PBEsol predicts that Cd<sub>4</sub>S<sub>3</sub>Se<sub>3</sub>Zn<sub>2</sub> (No. 7) (superlattice, 2/2 stacking) has a volume of 24.4 Å³ per atom.
PBE gives BiPdPtSn (No. 156) (superlattice, 3/3 stacking) a volume of 22.1 Å³ per atom.
PET-OMat-S (machine-learned potential) predicts that Co<sub>4</sub>Mn<sub>2</sub>SbTi (No. 129) (superlattice, 2/2 stacking) has a volume of 13.0 Å³ per atom.
PBEsol predicts that Ge<sub>4</sub>S<sub>2</sub>SeTe (No. 6) (superlattice, 1/1 stacking) has a volume of 21.7 Å³ per atom.
r²SCAN predicts that GeHf<sub>2</sub>O<sub>8</sub>Si (No. 65) has a volume of 10.5 Å³ per atom.
LDA predicts that Pb3CdTe4 (C2/m) has a volume of 30.7 Å³ per atom.
MACE-MPA-0 (machine-learned potential) gives gadolinium scandate (No. 164) (superlattice, 2/2 stacking) a volume of 12.8 Å³ per atom. In experiments on GdScO3 (Pnma), the volume is 12.47 Å³/atom (diffraction).
PBEsol gives H<sub>4</sub>HfZr (No. 166) a volume of 8.8 Å³ per atom.
PBEsol predicts that CNZr<sub>2</sub> (No. 129) has a volume of 12.3 Å³ per atom.
SevenNet-l3i5 (machine-learned potential) predicts that SnGe2 (Imma) has a volume of 27.2 Å³ per atom.
PET-OMAD-S (machine-learned potential) predicts that Mo<sub>2</sub>TaTi<sub>2</sub>V (No. 51) (superlattice, 2/2 stacking) has a volume of 16.0 Å³ per atom.
PET-OMAD-S (machine-learned potential) predicts that C<sub>4</sub>Si<sub>2</sub>TaW (No. 17) (superlattice, 2/2 stacking) has a volume of 11.8 Å³ per atom.